Calculations on 2H-MoTe$_{2}$ (No. 194) (-1% biaxial strain in the (0001) plane) with rev-vdW-DF2 (remark: without LO-TO splitting) yield a highest-frequency Γ mode without LO–TO splitting of 286 cm^-1. Experiment gives unstrained MoTe2 (P63/mmc) a highest zone-centre phonon of 290 cm⁻¹ (micro-Raman).
With r²SCAN+rVV10, we obtain for MoSe$_{3}$TeZr (No. 156) (at 1 GPa) (remark: without LO-TO splitting) a highest-frequency Γ mode without LO–TO splitting of 330 cm^-1.
Calculations on MgZnCdS3 (P1) with MACE-MPA-0 (machine-learned potential) (remark: without LO-TO splitting) yield a highest-frequency Γ mode without LO–TO splitting of 324 cm^-1.
Calculations on 1T-PdSe2 (P-3m1) (at 15 GPa) with PET-MAD-S 1.6 (machine-learned potential) (remark: without LO-TO splitting) yield a highest-frequency Γ mode without LO–TO splitting of 261 cm^-1. In experiments on PdSe2 (orthorhombic puckered pentagonal layered, Pbca) at ambient pressure, the highest zone-centre phonon is 271.5 cm⁻¹ (300 K, Raman).
With DFT-r2SCAN, we obtain for In$_{3}$N$_{2}$PY$_{6}$ (No. 12) (remark: without LO-TO splitting) a highest-frequency Γ mode without LO–TO splitting of 377 cm^-1.
Calculations on Au2Ga2Se3Te (C2) with DFT-r2SCAN (remark: without LO-TO splitting) yield a highest-frequency Γ mode without LO–TO splitting of 240 cm^-1.
With HSE12, we obtain for AgCuSe$_{4}$SiZn (No. 82) (+1% biaxial strain in the (100) plane) (remark: without LO-TO splitting) a highest-frequency Γ mode without LO–TO splitting of 422 cm^-1.
With DFT-r2SCAN, we obtain for shirokshinite (F$_{2}$KMg$_{2}$NaO$_{10}$Si$_{4}$) (-1.5% uniaxial strain along [100]) (remark: without LO-TO splitting) a highest-frequency Γ mode without LO–TO splitting of 1152 cm^-1.
Calculations on CoPt3 (Pm-3m) (+3.6% shear strain between [110] and [001]) with DFT-HSE06 (remark: without LO-TO splitting) yield a highest-frequency Γ mode without LO–TO splitting of 211 cm^-1.
Calculations on OScY$_{3}$ (No. 221) with DFT-HSE06 (remark: without LO-TO splitting) yield a highest-frequency Γ mode without LO–TO splitting of 296 cm^-1.
With DFT-PBEsol, we obtain for Ga$_{3}$InN$_{4}$ (No. 121) (remark: without LO-TO splitting) a highest-frequency Γ mode without LO–TO splitting of 648 cm^-1.
With DFT-r2SCAN, we obtain for PSc$_{3}$Te$_{2}$ (No. 139) (on the lattice of In3PTe2) (remark: doubtful: it relaxed to a cell whose proportions differ from the given one's by over 8%; without LO-TO splitting) a highest-frequency Γ mode without LO–TO splitting of 409 cm^-1.
Calculations on Br$_{2}$ClInSr (No. 11) (+2.4% biaxial strain in the (001) plane) with DFT-r2SCAN (remark: without LO-TO splitting) yield a highest-frequency Γ mode without LO–TO splitting of 178 cm^-1.
Calculations on In4As3Sb (R3m) with PET-MAD-S 1.6 (machine-learned potential) (remark: without LO-TO splitting) yield a highest-frequency Γ mode without LO–TO splitting of 220 cm^-1.
Calculations on Ti2InAl3 (Cmmm) with PET-OMat-S (machine-learned potential) (remark: without LO-TO splitting) yield a highest-frequency Γ mode without LO–TO splitting of 333 cm^-1.
Calculations on PtRu (No. 123) with vdW-DF-cx (remark: without LO-TO splitting) yield a highest-frequency Γ mode without LO–TO splitting of 213 cm^-1.